monoclinic ZrTiTe₄ in P2/m
functional: r2SCAN+rVV10
cell volume per atom: 29 Å^3/atom

hexagonal Sc₅MgIn₃ in P6₃/mcm, wavelength: 633, thickness: 10
functional: PBEsol
b* component in CIE L*a*b* color space: -1
C* value in CIELAB colour space: 1
solar absorptance of a flat surface: 46 %
visible light transmittance of a film 10 nm thick: 30 %
width of the hyperbolic energy window: 0.00 eV
difference in %R between polarizations (λ = 633 nm): 1 points

NdFe2Al in Pmma
functional: r2SCAN
remark: 4f moments left out; the magnetic order is undecided
largest atomic magnetic moment: 2.53 μ_B
μ0M: 0.66 T
spin polarization ratio at the Fermi energy (absolute value): 4 %
min(E_non-FM) − EFM: 1 meV per magnetic atom

orthorhombic MgSnAsP in I2₁2₁2₁
functional: r2SCAN
K0: 58 GPa

orthorhombic HfGeTe₄ in Cmc2₁
functional: r2SCAN+D4
formation energy from the elements: -0.5 eV atom⁻¹

tetragonal Li₂ZnGeTe₄ in I4̄
functional: HSE06+D3
calculated minimum direct band gap: 2.17 eV
crystallographic density Dx: 4.94 g/cm3
decomposition energy (negative if stable): 24 meV per atom

DyGa3 in Pm-3m
functional: r2SCAN
cell volume per atom: 19 Å^3/atom
lab value: volume 19.48 Å³/atom (diffraction)

orthorhombic CsLaZnTe₃ in Cmcm
functional: r2SCAN+rVV10
formation energy from the elements: -1.4 eV atom⁻¹

SrTiGeO5 in P21/c
functional: r2SCAN
cell volume per atom: 13 Å^3/atom
lab value: volume 12.75 Å³/atom (diffraction)

orthorhombic BiSc₃Te₂ (010) in Immm
functional: r2SCAN+rVV10
electron work function: 3.5 eV

orthorhombic Ca₇SnN₆ (012) in Ibam
functional: r2SCAN
specific surface energy: 1.2 J m-2

hexagonal YPt₂In in P6₃/mmc
functional: r2SCAN
majority-minus-minority spin polarisation of the current: 0.00 %
lowest plasma frequency ωp along any direction: 4.29 eV
highest Drude plasma frequency along any direction: 5.05 eV
product of bulk resistivity and electron mean free path: 13.4 10⁻¹⁶ Ω m²
(ρλ)_min (best transport axis): 12.2 10⁻¹⁶ Ω m²
ρ × λ (worst-case axis): 16.8 10⁻¹⁶ Ω m²

cubic BaSrZnWO₆ in F4̄3m
functional: r2SCAN
K0: 148 GPa

monoclinic NdFeGe₂ in P2₁/m
functional: LDA
cell volume per atom: 18 Å^3/atom

C16 Zr2Ni in I4/mcm, spin-orbit: if heavy
functional: r2SCAN
logarithmic average phonon frequency ω_log in r2SCAN, including any spin-orbit correction: 12.1 meV
London magnetic penetration depth of the defect-free crystal (r2SCAN plus any SOC correction): 86 nm
clean-limit coherence length (r2SCAN, with any SOC correction): 39 nm
r2SCAN Fermi-surface spread of the superconducting gap Δk, including any spin-orbit correction: 41 %
electron–phonon coupling constant times mean square phonon energy (r2SCAN, including any spin–orbit correction): 184 meV²

α-Hf₂O(PO₄)₂
functional: HSE06
calculated electronic band gap: 6.8 eV

Mg4GeSi in R-3m
functional: r2SCAN, quasi-harmonic to first order
mean linear thermal expansion coefficient at 300 K from r2SCAN: 14.5 ×10⁻⁶ K⁻¹
average linear thermal expansion coefficient from 300 to 1000 K calculated with r2SCAN: 15.5 ×10⁻⁶ K⁻¹
Grüneisen γ (300 K, r²SCAN): 1.38
isochoric temperature derivative of pressure at 300 K from r2SCAN: 2.42 MPa/K
axial thermal expansivity along a at T = 300 K from r²SCAN: 14.5 ×10⁻⁶ K⁻¹
axial thermal expansivity along b at T = 300 K from r²SCAN: 14.5 ×10⁻⁶ K⁻¹

monoclinic LiPd₄Bi in C2/m
functional: r2SCAN
formation energy from the elements: -0.3 eV atom⁻¹

Ca2BeN2 in P21/c
functional: r2SCAN
formation energy from the elements: -1.1 eV atom⁻¹

orthorhombic SrMgPd in Pnma
functional: r2SCAN
formation energy from the elements: -0.5 eV atom⁻¹

orthorhombic BaIr₂Ga₂ in Fddd
functional: r2SCAN
cell volume per atom: 22 Å^3/atom

tetragonal IrTaO₄ in I4₁md
functional: HSE06
calculated electronic band gap: 2.5 eV

hexagonal CaTaB₄ in P6/mmm
functional: r2SCAN
cell volume per atom: 10 Å^3/atom

Cs3NaS2 in Ibam
functional: perturbation theory (r2SCAN)
high-frequency dielectric constant ε∞ used in the AMSET calculation: 3.6

monoclinic ZrSi₂O₆ (111) in C2/c
functional: r2SCAN
E_vac − E_VBM: 6.8 eV

triclinic Na₂Cu₅Ge₄O₁₄ in P1̄
functional: r2SCAN+U
crystallographic density Dx: 4.54 g/cm3
decomposition energy (negative if stable): 27 meV per atom

Hg4In2O7 in P63/mmc
functional: r2SCAN
magnetization M: 0.0 μB per atom

trigonal SbTe₂ in P3̄m1
functional: r2SCAN+rVV10
majority-minus-minority spin polarisation of the current: 0.00 %
square root of the Fermi-surface average of v_F²: 6.37 10⁵ m/s
lowest plasma frequency ωp along any direction: 4.87 eV
product of bulk resistivity and electron mean free path: 14.7 10⁻¹⁶ Ω m²
(ρλ)_min (best transport axis): 13.4 10⁻¹⁶ Ω m²
ρ × λ (worst-case axis): 15.4 10⁻¹⁶ Ω m²

TiTe in Pnma
functional: r2SCAN
crystallographic density Dx: 6.48 g/cm3
decomposition energy (negative if stable): 42 meV per atom
atomization energy per atom: 4.26 eV atom⁻¹
N(EF): 0.54 per eV per atom

tetragonal Ca₂LaAuF₈ in I4/mmm
functional: r2SCAN
cell volume per atom: 15 Å^3/atom

hexagonal BaAl₂O₄ in P6₃
functional: r2SCAN
formation energy from the elements: -3.3 eV atom⁻¹
lab value: BaAl2O4 (hexagonal, P63): formation enthalpy -2324.2 kJ/mol (298 K)

cubic Zn₂Ge₃O₈ in P4₃32
functional: r2SCAN0
formation energy from the elements: -1.8 eV atom⁻¹